* RuPrNaH$_6$ (#216): hybrid DFT (HSE06) highest spin moment of any atom 1.904 μB
* VOBr2 (Immm), spins alternating (001) planes: r2SCAN+D3(BJ) highest spin moment of any atom 1.118 μB, energy relative to the ferromagnetically initialized configuration -0.39 meV per V atom
* MnRbCsCl$_4$Br$_2$ (#119), lattice parameters set to CsKMnCl$_4$Br$_2$ values: TASK highest spin moment of any atom 3.399 μB
* V$_2$CaO$_4$ (#227): DFT (r2SCAN) highest spin moment of any atom 1.861 μB; vs expt.: V2CaO4 (antiferromagnetic low-temperature phase, P21/c): ordered moment = 1.06 μB (for V, neutron powder diffraction)
* Ta2AlTiO8 (I-4, No. 82), on the lattice of YAlTa2O8: DFT (PBEsol) highest spin moment of any atom 0.642 μB
* Li2YbErF8 (I-4): DFT (PBEsol) (remark: 4f moments left out) highest spin moment of any atom 2.909 μB
* Pu$_2$O$_3$ (#164), [11$\bar{2}$0] axis strained uniaxially by +3.6%: DFT (r2SCAN) highest spin moment of any atom 4.335 μB, ΔE vs. the undeformed cell 7.522 meV per atom, uniaxial stress (tension positive) 4.642 GPa; vs expt.: unstrained Pu2O3 (β, hexagonal La2O3 type, P-3m1): ordered moment = 0.85 μB (for Pu)
* Cu2GaVS4 (I-4): WC highest spin moment of any atom 1.877 μB
* GaNiMg$_2$O$_6$ (#146): hybrid DFT (HSE06) highest spin moment of any atom 0.279 μB
* IrBaCs$_2$O$_4$ (#119): optPBE-vdW (remark: not the ground state) highest spin moment of any atom 1.572 μB
* BaOsFeO6 (P312): DFT (r2SCAN) highest spin moment of any atom 1.499 μB
* C$_{10}$H$_{14}$FeN$_4$O$_{12}$ (#2), under 8 GPa: TASK highest spin moment of any atom 3.900 μB
* ReU$_3$O$_{12}$ (#229), +2.25% equibiaxial strain in (110), other strain components zero: LDA+U highest spin moment of any atom 0.822 μB
* MnAg$_2$MgO$_4$ (#10), -0.75% (001) biaxial strain: DFT (r2SCAN) highest spin moment of any atom 2.667 μB, ΔE vs. the undeformed cell 1.136 meV per atom, mean in-plane stress σ$_∥$ (positive = tensile) -2.092 GPa
* UNa$_2$F$_6$ (#71): r2SCAN-L highest spin moment of any atom 1.994 μB
* NiAgI$_4$ (#5), shear strain of +4.5% between the [010] and [100] directions: DFT (PBEsol) highest spin moment of any atom 1.110 μB, ΔE vs. the undeformed cell 1.416 meV per atom, tangential stress 0.299 GPa
* cubic MnKCl$_3$, under 1 GPa: DD-r2SCANH highest spin moment of any atom 4.570 μB; vs expt.: MnKCl3 (α, Pnma) at ambient pressure: ordered moment = 4.6 μB (for Mn)
* PuIn3 (P4/mmm), +2.4% biaxial strain in the (001) plane, other dimensions held: hybrid DFT (HSE06) (remark: not the ground state; doubtful: the result may have an error that comes from the set-up or the analysis) highest spin moment of any atom 4.993 μB
* CrCsSb$_2$S$_7$ (#5), 120° spiral spin structure: DFT (LDA) highest spin moment of any atom 2.716 μB, relative energy (ferromagnetic start = 0) 0.457 meV per Cr atom
* C$_{10}$H$_{24}$N$_2$NiO$_6$ (#5), under 4 GPa: hybrid DFT (HSE06) highest spin moment of any atom 1.730 μB
* CrCuSrS$_3$ (#11), moments aligned in the same direction: WC highest spin moment of any atom 2.596 μB
* RuLi$_5$O$_4$ (#12): DFT (PBEsol) highest spin moment of any atom 2.134 μB
* FeSc$_2$CaS$_6$ (#148): hybrid DFT (HSE06) highest spin moment of any atom 2.493 μB
* NiPdF$_6$ (#148), moments aligned in the same direction: AM05 highest spin moment of any atom 1.524 μB